First-principles data

[PBEsol] AgAu2 [P63/mmc]: volume = 17.1 Å³/atom
[PBEsol] As4GeHfSn2 [Cm]: volume = 28.0 Å³/atom
[PBE] Ag5CuGaSn [Pmm2], +1.5% uniaxial strain along [100]: volume = 17.8 Å³/atom
[r2SCAN] stannite-type silver zinc tin sulfide: volume = 22.9 Å³/atom
[r2SCAN] LaCu2 [P6/mmm]: volume = 20.6 Å³/atom [measured: volume = 20.76 Å³/atom (diffraction)]
[GFN1-xTB (tight binding)] AlGaInP3 [P3m1], (0001)-plane biaxial strain: -1%: volume = 22.9 Å³/atom
[MACE-MPA-0 (machine-learned potential)] CFTS [Fmm2], +1% axial strain in the [100] direction: volume = 20.2 Å³/atom [measured: unstrained Cu2FeSnS4 (P-42m): volume = 19.84 Å³/atom (diffraction)]
[PET-OMat-S (machine-learned potential)] scandium aluminate [C2/m], (001)-plane biaxial strain: -1.5%: volume = 10.5 Å³/atom [measured: unstrained ScAlO3 (Pnma): volume = 9.30 Å³/atom (293 K, diffraction)]
[rev-vdW-DF2] In2Se2SnTe2 [R3m]: volume = 28.5 Å³/atom
[MACE-MPA-0 (machine-learned potential)] La2YLuO6 [P3m1]: volume = 15.0 Å³/atom
[r²SCAN+rVV10] silicon: volume = 20.0 Å³/atom [measured: volume = 20.02 Å³/atom (298 K, diffraction)]
[GFN1-xTB (tight binding)] ordered Si0.5Ge0.125Sn0.375 [R3m]: volume = 26.0 Å³/atom
[SevenNet-0 (machine-learned potential)] CrFe3Ge8 [C222] (remark: doubtful: it relaxed to a cell whose proportions differ from the given one's by over 8%): volume = 14.8 Å³/atom
[PBEsol] As3Ga2In [I-4m2], (001)-plane biaxial strain: -1.6%: volume = 24.0 Å³/atom
[revPBE] CCd2K4S2 [P4/mmm], under an applied pressure of 1.5 GPa: volume = 27.4 Å³/atom
[PBE] D022 niobium trialuminide, under an applied pressure of 6 GPa: volume = 15.3 Å³/atom